DFT results

AlSb [P42/mnm]; r²SCAN; volume: 31.1 Å³/atom; vs experiment: AlSb (F-43m): volume 28.86 Å³/atom (diffraction)